Calculated properties

A (1 1 0) slab of HfAgCuIn [F-43m] (film thickness 11.5 Å) was studied in HSE06, where its work function equals 4.52 eV.

A (1 1 0) slab of MgW4Ir5 [P4/mmm] (film thickness 5.9 Å) was studied in r²SCAN, where its surface energy equals 3.26 J/m2.

Ag2Cu2TeO6 [C2/m] was studied in HSE06 (remark: not the ground state), where its volume equals 14.3 Å³/atom.

A Ga substitutional on Si in Ag3SiTe4 [I-42m] (1 out of 5) was studied in r²SCAN, where its lattice constant a equals 6.241 Å, its lattice constant c equals 12.56 Å, its mean distance from the doped site to its 4 nearest neighbours equals 2.631 Å and its change in volume per atom equals 0.173 %.

K2NiPbN6O12 [Fm-3] was studied in vdW-DF-cx, where its largest spin moment on one atom equals 1.343 μB.

Within r²SCAN, a (0 0 1) slab of AlP [P4_2/mnm] (film thickness 11.7 Å) is found to have an electron affinity of 3.66 eV.

Within HISS+SOC, a (11-20) slab of InSbSnS [R3m] (film thickness 9.5 Å) is found to have a calculated band gap of 1.28 eV.

A (0 1 0) slab of Al2Si2O7 [P2_1/c] (film thickness 4.7 Å) was studied in MS0, where its calculated smallest direct gap equals 4.582 eV.

Within AM05, Y substituting for La (15-fold site) in La3AlO [Cmcm] (1 in 18) (remark: doubtful: it includes the strain energy of another functional's geometry) is found to have a substitution energy of -0.25 eV.

Within GGA-PBEsol, a Sn substitutional on Ga (site 3 of 3) in InGaP2 [P-4m2] (1 out of 8) is found to have a calculated widest gap near the Fermi level of 0.744 eV and a calculated gap between filled and empty levels of 0.000 eV. Experiment gives undoped Ga0.5In0.5P (alloy, F-43m) a band gap of 1.9 eV (298 K, direct, random alloy (disordered Ga/In)).

Zn substituting for Al in BaAgAlH6 [F-43m] (1 in 4) was studied in GGA-PBEsol, where its lattice constant a equals 7.645 Å, its mean distance from the doped site to its 6 nearest neighbours equals 1.885 Å and its change in volume per atom equals -0.813 %.

An As substitutional on N in chalcopyrite ZnSnN2 [I-42d] (1 out of 16) was studied in r²SCAN, where its substitution energy equals 1.50 eV.

A (11-20) slab of AlB3As4 [R3m] (film thickness 3.5 Å) was studied in r²SCAN+SOC, where its electron affinity equals 3.98 eV.

BaH2TeO2F4 [Pmn2_1] was studied in GGA-PBEsol, where its calculated band gap equals 4.69 eV. In the lab, it shows an optical gap of 5.9 eV.

Within PBEsol+SOC, the neutral Br vacancy in Fr2LaAgBr6 [Fm-3m] (40-atom simulation cell) is found to have a net spin moment of the cell of 0.999 μB, a largest spin moment on one atom of 0.209 μB and a largest orbital moment on one atom, in size of 0.002 μB.

A Pd substitutional on Mg in MgSiO3 post-perovskite [Cmcm] (1 out of 12) was studied in TASK, where its calculated gap between filled and empty levels equals 1.507 eV.

A (10-10) slab of Sc3RuCo2Sn3 [P-62m] (film thickness 6.4 Å) was studied in BEEF-vdW, where its net magnetic moment equals 0.00 μB/atom.

A (1 0 0) slab of RaMnSbF [P4/nmm] (film thickness 4.5 Å) was studied in GGA-PBEsol (remark: not the ground state), where its density of states within about 0.2 eV of the Fermi level equals 0.577 states/eV per atom, its spin polarisation near the Fermi level equals -45.80 % and its largest spin moment on one atom equals 3.329 μB.

Cs2ZnSnTe4 [I-42m] was studied in OFR2, where its calculated smallest direct gap equals 1.486 eV.

A Ru substitutional on Sc in AlB2-type ScB2 [P6/mmm] (1 out of 8) was studied in GGA-PBEsol, where its density of states within about 0.4 eV of the Fermi level equals 0.218 states/eV per atom.

The neutral Bi vacancy in MgMnBi2S4Cl2 [C2/m] (30-atom cell, chemical potentials of the pure elements) was studied in HSE06 (remark: not the ground state; doubtful: it includes the strain energy of another functional's geometry), where its formation energy equals 3.89 eV.

The neutral P vacancy (site 7 of 8) in GaAlP2 [P3m1] (48-atom simulation cell) was studied in GGA-PBEsol (remark: doubtful: the moment doesn't fit the electron count, so bands are partly filled on this k-mesh), where its net spin moment of the cell equals 0.875 μB and its largest spin moment on one atom equals 0.058 μB.

Ni2InSn3 [P4_2/mcm] was studied in LDA, where its density of states within about 0.4 eV of the Fermi level equals 0.381 states/eV per atom.

Within r²SCAN, an In substitutional on Ga in Rh7Ga [Fm-3m] (1 out of 4) is found to have a density of states within about 0.4 eV of the Fermi level of 0.994 states/eV per atom.

Within r²SCAN+SOC, the neutral Al vacancy (site 6 of 8) in IrRh2Al8 [P1] (33-atom simulation cell) is found to have a density of states within about 0.4 eV of the Fermi level of 0.314 states/eV per atom.

A Sc substitutional on Ga in rock-salt GaN [Fm-3m] (1 out of 16) was studied in GW (G0W0@r²SCAN), where its calculated widest gap near the Fermi level equals 1.605 eV and its calculated gap between filled and empty levels equals 1.605 eV. Measurements on undoped GaN (adamantine) find a band gap of 3.4 eV (300 K).

Within optB88-vdW, a (1 1 0) slab of Ir2ZnAl [Fm-3m] (film thickness 6.3 Å) (remark: doubtful: it includes the strain energy of another functional's geometry) is found to have a surface energy of 2.30 J/m2.

Np [P4/nmm] was studied in r²SCAN, where its lattice constant a equals 4.570 Å and its lattice constant c equals 3.476 Å. As measured, it has a = 4.9, c = 3.39 Å (β (Ad), form stable at 278-540 C).

Within MACE-MPA-0 (machine-learned potential), Ge4Se5O3 [P1] (remark: doubtful: the cell and its end members may not have kept one structure) is found to have an energy of mixing from GeO2 and GeSe2 in the P41212 structure of 79.09 meV/atom.

Within TM, K2PbSnAs2 [P3m1] (remark: doubtful: it includes the strain energy of another functional's geometry) is found to have a formation energy of -0.37 eV/atom.

Within r²SCAN, Pt6Al7InSi [P1] is found to have a density of states within about 0.4 eV of the Fermi level of 0.178 states/eV per atom, a shear modulus (Hill average) of 77.39 GPa, a Young's modulus (Hill average) of 200.9 GPa, an energy of mixing from Pt6In8Si and Pt6Al8Si in the R-3 structure of 20.11 meV/atom, a Poisson's ratio (Hill average) of 0.298 and a longitudinal speed of sound in a polycrystal of 5.130 km/s.

A (0 1 0) slab of MgTe [Pmmn] (film thickness 14.0 Å) was studied in HISS+SOC (remark: doubtful: it includes the strain energy of another functional's geometry), where its surface energy equals 0.26 J/m2.